Crystal, Space group, Case, Theory, Remark, Result, experiment
ε-InSe, -, -, DFT-LDA, doubtful: the gap is so narrow that the bands may be crossed or inverted, calculated min. direct gap 0.133 eV, "band gap 1.31 eV (4 K, near-band-edge photoluminescence peak)"
Mg3NiO4, Pm-3m, -, GGA-PBEsol, not the ground state, bulk elastic modulus 178 GPa, -
Pb2GeTe3, P3m1, -, GGA-PBEsol, -, enthalpy of formation -0.26 eV/atom, -
ordered Mg0.5Zn0.5O, P4/mmm, -, TPSS, -, electron effective mass m* 0.26 m_0, -
VSSe, -, two-dimensional structure, GGA-PBE, -, net spin moment 0.23 μ_B/atom, -
CSi13, R3, -, GGA-PBEsol, without LO-TO splitting, highest Γ-point phonon frequency 684 cm^-1, -
β-Ge3N4, P63/m, -, GGA-PBEsol, doubtful, hole effective mass (harmonic mean over directions) 8.359 m_0, -
SnSrRu2O6, Imm2, -, SevenNet-0 (machine-learned potential), -, G_H 39.45 GPa; modulus of elasticity (Hill average) 106.5 GPa; Poisson's ratio (Hill) 0.350; v_L (polycrystal) 5.077 km s⁻¹; polycrystalline transverse sound velocity 2.438 km s⁻¹; Debye temperature (elastic) 350.5 K, -